GW (G0W0@r²SCAN) predicts that CaAl2Se4 (I422) has a theoretical E_g of 4.3 eV.
r²SCAN gives the NaSnF2Cl (001) surface (P21/m) (slab thickness = 7.7 Å) (remark: doubtful: it includes the strain energy of another functional's geometry) a surface energy γ of 0.1 J/m2.
HSE06 predicts that a (110) film of Sr2Au2Bi (about 14 Å thick (on the ordered crystal's own axes), with Ba for the outermost Sr) (remark: doubtful) has an electron work function of 1.9 eV.
r²SCAN gives the Mo_V defect in L12 VPd3 (doped with 11.1% molybdenum) (remark: doubtful: the average over energy may be far from the value at the Fermi level itself, and can even change the other way) an average DOS within approximately ±0.4 eV of the Fermi level of 0.875 states/eV per atom and an electron spin polarization in an energy window around E_F of 63.31 %.
PBEsol predicts that the (001) surface of CoNi2Al2 (I4/mmm) (21.5 Å film) has a surface energy γ of 2.6 J/m2.
PBEsol+DMFT predicts that Ti4TaFe5 (P4/mmm) has a maximum long-time d-shell magnetic moment in the paramagnetic phase of 0.411 μB, a largest instantaneous d-shell magnetic moment of 1.706 μB and a quasiparticle mass enhancement of 1.482.
HSE06 predicts that GeSi8C3 (Pmm2) has an average DOS within approximately ±0.4 eV of the Fermi level of 0.050 states/eV per atom.
In experiments on undoped CuGeO3 (orthorhombic chain germanate, Pmma), the band gap is 3.5 eV (optical absorption). HSE06 predicts that the Nb_Ge defect in orthorhombic CuGeO3 (sublattice concentration 1/6) (remark: not the ground state) has a theoretical max. energy gap near E_F of 2.456 eV, a theoretical energy gap between occupied and unoccupied states of 0.000 eV, a net spin magnetic moment per cell of 5 μB and a largest on-site spin moment of 0.753 μB.